Computed values

Sr2SnS4 [Ama2, orthorhombic]
functional: HSEsol
formation energy: -1.57 eV per atom

KCoCl3 [Pnma, orthorhombic]
functional: r²SCAN+U+rVV10
net magnetic moment: 0.00 μB per atom

Ta3NiSe [Pmc2_1, orthorhombic]
functional: r²SCAN+rVV10
density: 14.49 g/cm³
energy above competing phases: 173 meV/atom
cohesive energy: 6.81 eV/atom
states at Fermi level: 0.49 per eV per atom

Cs2AgAs [Cmcm, orthorhombic]
functional: r²SCAN
bulk modulus: 18 GPa

Cs2Te5 [Cmcm]
functional: HSE06
calculated least direct gap: 1.01 eV

BaNiO2 [Fdd2]
functional: r²SCAN+U
volume: 15.4 Å³ per atom
observed: BaNiO2 (Cmcm): volume = 15.58 Å³/atom (diffraction)

Mn3PdO8 [R-3m, rhombohedral]
functional: r²SCAN+U+rVV10
remark: the magnetic order is undecided
net magnetic moment: 0.75 μB per atom

RbLiCl2 [Cmcm]
functional: r²SCAN
shear modulus: 10.2 GPa
Young's modulus: 26 GPa

Be6CN3 [R-3m, rhombohedral]
functional: r²SCAN
formation energy: -0.78 eV per atom

U3As2N2 [R-3m, rhombohedral]
functional: r²SCAN
net magnetic moment: 0.86 μB per atom

KLi2Bi [Fm-3m, cubic]
functional: HSE06
calculated least direct gap: 1.20 eV

Mn2FeCrO6 [R3, rhombohedral]
functional: r²SCAN
net magnetic moment: 0.00 μB per atom

CoCrO(AsO4) [C2/c]
functional: a study of an altermagnet's splitting in HSE06 (with r²SCAN's k-mesh correction)
remark: from a coarse k-mesh
mean altermagnetic splitting in HSE06: 0.091 eV

Li2BaSiSe4 [I-42m, tetragonal]
functional: HSEsol
calculated least direct gap: 2.71 eV
density: 4.22 g/cm³
energy above competing phases: -19 meV/atom
observed: band gap = 2.47 eV (tetragonal), density = 4.16 g/cm³ (tetragonal, calculated from X-ray cell)

CuAuI2 [P2_1/m, monoclinic]
functional: HSE06
calculated least direct gap: 1.76 eV

K2CrSe2 [Cmc2_1, orthorhombic]
functional: PBE
net magnetic moment: 0.00 μB per atom